Computed values

Compound, Space group, System, experimental value, Theory, Theoretical E_gap [eV]
Sn₂Cr, P6₂22, "under biaxial strain of +1.5% in the (0001) plane, other dimensions fixed", -, hybrid DFT (HSE06), 0.00
PdPt₂Ta, Pmmn, -, -, MS-B86bl, 0.00
SrYAuS3, C2/m, -, -, revM11, 5.82
CsZnP, P-6m2, -2.4% uniaxial strain along [1-100], -, hybrid DFT (HSE06), 1.33
W₂S₂SeTe, -, two-dimensional crystal, -, hybrid DFT (HSE06), 1.90
Ir₄ErMg, F4̄3m, -, -, hybrid DFT (HSE06), 0.00
NiBiNO, P4/nmm, at 12 GPa, -, DFT (r2SCAN), 0.00
InLiCs₂Cl₆, Fm3̄m, constrained to the Cs₂LiFeCl₆ lattice, -, DFT (r2SCAN), 3.62
NbAg₃SeTe₃, R3m, -, -, DFT (r2SCAN), 1.16
VW₂Te₄Se₂, P3m1, -, -, hybrid DFT (HSE06), 0.00
Al₃Ga₄Sb₄As₃, Imm2, -, -, HSEsol+SOC, 0.91
NiPt₂Fe, P4/mmm, -, -, PBEsol+DMFT, 0.00
CrGa2As2, Ibam, -, -, DFT (PBEsol), 0.00
VCrRbCl₆, P3̄1c, -, -, TASK, 0.61
AgZrGe, P4/nmm, -, -, DFT (PBEsol), 0.00
BiCuO₂, P2₁/m, -, -, GW (G₀W₀@PBE), 1.14
Sn₂Sr₃GeF₁₈, R32, -, -, hybrid DFT (HSE06), 7.96
BaGeV2O8, P-3m1, -, -, hybrid DFT (HSE06), 4.58
SrCsH₃, Pm3̄m, -, -, DFT (PBEsol), 2.53
Ca2ScTaO6, P4/mmm, -, -, mBJ, 3.29
Mg₃P₂O₈, Cmce, -, -, DFT (PBEsol), 4.91
ZnTe, P4₂/mnm, +4.5% [110]/[001] shear strain, unstrained ZnTe (F-43m): band gap 2.26 eV, Hartree-Fock, 7.97
CuPd₃Mg₄, Cmcm, -, -, r2SCAN+D3(BJ)+SOC, 0.00
Cs2CuAsCl6, Fm-3m, -, -, hybrid DFT (HSE06), 1.65